Computed values

Within DFT (PBEsol), V₂Cr₂GaSnC₂ [#164] ((2,2) superlattice) is found to have a mass density of 7.250 g/cm3, a mean nearest-neighbour (NN) spacing of 2.169 Å, a lattice parameter a of 2.964 Å, a cell length c of 25.18 Å, an avg. distance from Ga to its 12 NNs of 2.805 Å and an avg. distance from Sn to its 12 NNs of 2.889 Å. NbVTe₄ [#164] ((1,1) superlattice) was studied in rev-vdW-DF2, where its mass density equals 7.066 g/cm3, its mean nearest-neighbour (NN) spacing equals 2.752 Å, its lattice parameter a equals 3.655 Å, its cell length c equals 13.29 Å, its avg. distance from Nb to its 6 NNs equals 2.802 Å and its avg. distance from V to its 6 NNs equals 2.701 Å. Within WC, RbScSe₂ [#160] (remark: doubtful: it includes the strain energy of another functional's geometry) is found to have a formation energy of -1.60 eV atom⁻¹. Within WC, SrCdSb2 [P4/nmm] is found to have a calculated energy gap of 0.00 eV. Mg₂Cd₄AlGa [#12] ((2,2) superlattice) was studied in SG4 (remark: doubtful: it includes the strain energy of another functional's geometry), where its formation energy equals -0.01 eV atom⁻¹. Within PET-OMAD-S (machine-learned potential), MgLa2CN [Cmme] (2 + 2 superlattice) is found to have a K0 of 70 GPa. NaLiTa₂O₆ [#146] ((2,2) superlattice) was studied in HSE06 hybrid DFT, where its calculated energy gap equals 4.97 eV. PbZrO3 [Amm2] was studied in LAK (remark: doubtful: it includes the strain energy of another functional's geometry), where its formation energy equals -2.83 eV atom⁻¹. Experimentally, TiO (cubic, Fm-3m) has a formation enthalpy of -519.7 kJ/mol (298 K). Within r2SCAN meta-GGA, titanium monoxide [#189] is found to have a formation energy of -2.83 eV atom⁻¹. InGa₃P₂As₂ [#115] was studied in r2SCAN meta-GGA, where its formation energy equals -0.44 eV atom⁻¹. Within DFT (PBEsol), NbCoGe [#62] is found to have a volume per atom of 13.8 Å³/atom. Within DFT-LDA, FeNiCo₆Al₄ [#47] ((1,1) superlattice) (remark: doubtful: it includes the strain energy of another functional's geometry) is found to have a formation energy of -0.41 eV atom⁻¹. HfZrTi₂Te₈ [#10] ((1,1) superlattice) was studied in r2SCAN-L, where its electronic density of states near the Fermi level (within about 0.4 eV) equals 0.417 states/eV per atom. Within HSE06 hybrid DFT, IrCo₃ [#44] is found to have a calculated energy gap of 0.00 eV. Within evGW@r2SCAN, ZnInAsSe [#160] is found to have a calculated energy gap of 1.14 eV. Within r2SCAN meta-GGA, IrRh₂Al₃ [#123] is found to have an electronic density of states near the Fermi level (within about 0.4 eV) of 0.298 states/eV per atom. Within r2SCAN meta-GGA, TaPd [#129] is found to have a formation energy of -0.38 eV atom⁻¹. In₃Ga₃P₄As₂ [#21] ((1,1) superlattice) was studied in HSE06 hybrid DFT, where its mass density equals 4.824 g/cm3, its mean nearest-neighbour (NN) spacing equals 2.448 Å, its lattice parameter a equals 5.728 Å, its b equals 17.21 Å, its cell length c equals 5.779 Å and its avg. distance from In to its 4 NNs equals 2.558 Å. Within MS0, rhombohedral potassium niobate is found to have an electron effective mass of 1.02 m_0. Zn₂Ga₂O₅ [#160] was studied in DFT (PBEsol), where its volume per atom equals 11.0 Å³/atom. Within MACE-MPA-0 (machine-learned potential), SrSe₂Te [#113] is found to have a volume per atom of 28.7 Å³/atom. Hf₃Nb₃Sn₂ [#155] ((1,1) superlattice) was studied in HSEsol, where its electronic density of states near the Fermi level (within about 0.4 eV) equals 0.903 states/eV per atom. Within DFT (PBEsol), Pd₂Pb₂SeS [#4] ((4,4) superlattice) is found to have a volume per atom of 20.9 Å³/atom. CuAuNiSn₂ [#156] was studied in LAK, where its electronic density of states near the Fermi level (within about 0.4 eV) equals 0.317 states/eV per atom. A 2D sheet of Te₂As₂S (parallel-stacked bilayer, Te on top of S) was studied in r2SCAN+rVV10, where its valence band maximum below the vacuum level equals 4.93 eV. Within Stillinger-Weber (force field), ZnCd5SeSTe4 [P3m1] (2 + 2 superlattice) is found to have a volume per atom of 30.3 Å³/atom. Within SOGGA, IrGe [#194] is found to have an elastic tensor component C33 of 452.7 GPa, an elastic tensor component C44 of 128.3 GPa, a highest Γ-point phonon frequency of the simulation cell of 221.3 cm⁻¹, a ν_VRH of 0.352, a polycrystalline longitudinal elastic wave velocity vl of 4.748 km/s and a polycrystalline shear wave velocity of 2.268 km/s. Within PET-OMat-S (machine-learned potential), SrNi₃ [#166] is found to have an elastic tensor component C44 of 15.41 GPa, a highest Γ-point phonon frequency of the simulation cell of 272.8 cm⁻¹, a ν_VRH of 0.292, a polycrystalline longitudinal elastic wave velocity vl of 4.481 km/s, a polycrystalline shear wave velocity of 2.429 km/s and a Debye temperature from elastic wave velocities of 306.8 K. Within DFT-LDA, a 2D sheet of HfBiTe (two monolayers stacked with a 180° twist, tellurium above bismuth) is found to have an electronic density of states near the Fermi level (within about 0.2 eV) of 0.458 states/eV per atom and an interlayer binding energy Eb of the two sheets of 0.180 J m⁻². Within DFT-LDA, MgZnC [#216] ((1,1) superlattice) is found to have a hole conductivity effective mass (directional harmonic mean) of 0.245 m_0, a modulus of rigidity (Hill average) of 86.95 GPa, a Hill-averaged Young's modulus of 213.7 GPa, a highest Γ-point phonon frequency of the simulation cell of 443.6 cm⁻¹, a ν_VRH of 0.229 and a polycrystalline longitudinal elastic wave velocity vl of 7.110 km/s. Within HSE06 hybrid DFT, Li₄SiGeTe₆ [#25] ((2,2) superlattice) is found to have an avg. distance from Ge to its 4 NNs of 2.614 Å. In the lab, Nb3Pt (Pm-3n) shows a volume of 17.13 Å³/atom (diffraction). A15 Nb₃Pt [#223] was studied in DFT (PBEsol), where its volume per atom equals 16.8 Å³/atom.